Simulation summary

formula  symmetry  system  method  remark  result  experiment
rhombohedral indium monoselenide  -  -2% uniaxial strain along [1-100]  r2SCAN+D3(BJ)  -  V/N 29.3 A^3/atom  -
C₁₄H₁₀As₄  P1̄  -  r2SCAN+D3(BJ)  -  hole eff. mass (directional harmonic avg.) 0.754 mₑ  -
In2Ga5Bi7  R3m  -  DFT (r2SCAN)  -  calculated E_gap 0.00 eV  -
C₃H₃BrN₂O₃  P2₁/m  +0.5% biaxial strain in the (100) plane  HSE06+D3  -  maximum first-shell bond length around oxygen 1.440 Å; (100) out-of-plane strain -0.634 %  -
C₅H₃I₂N  Fmm2  +1.5% uniaxial strain along [100]  HSE06+D3  -  lattice parameter a 7.104 Å; length of lattice vector b 17.24 Å; c-axis lattice parameter 6.217 Å; crystallographic density Dx 2.887 g/cm^3; mean NN distance 1.332 Å; distance from carbon to the closest atom in its first coordination shell 1.080 Å  C5H3I2N (Fmm2): a = 6.804, b = 17.011, c = 6.196 Å (148 K, diffraction, on the paper's own axes)
Ba₂CuNi₃P₈  P4̄m2  -3.6% uniaxial strain along [110], other dimensions held  DFT-PBEsol  -  DOS within ~0.4 eV of EF 0.313 states/eV per atom; energy difference ΔE with respect to the unstrained lattice 12.37 meV/atom; σ_uniaxial (tensile > 0) -6.409 GPa  -
KH₂PO₃Se  Cm  -  mBJ  doubtful  hole eff. mass (directional harmonic avg.) 6.155 mₑ  -
Mg4PdAu2  R-3m  -  PET-OMat-S (machine-learned potential)  -  lowest zone-center optical phonon frequency (negative if imaginary) 56.46 cm⁻¹  -
nickel oxide  R3̄m  -0.75% uniaxial strain along [1-100]  PBEsol+SOC  doubtful  hole eff. mass (directional harmonic avg.) 0.909 mₑ  unstrained NiO (rocksalt, Fm-3m): hole mass 6 m_e
Rh3AgCu2Al2  Pmmm  -0.8% uniaxial strain along [010]  hybrid DFT (HSE06)  -  V/N 13.4 A^3/atom  -
platinum difluoride  Pa3̄  -  DFT (r2SCAN)  -  DOS within ~0.4 eV of EF 0.660 states/eV per atom  -
FeAu  Pm-3m  -  DFT (r2SCAN)  not the ground state  mean NN distance 2.710 Å; lattice parameter a 3.129 Å; shortest distance between gold and a neighbouring atom 2.710 Å  -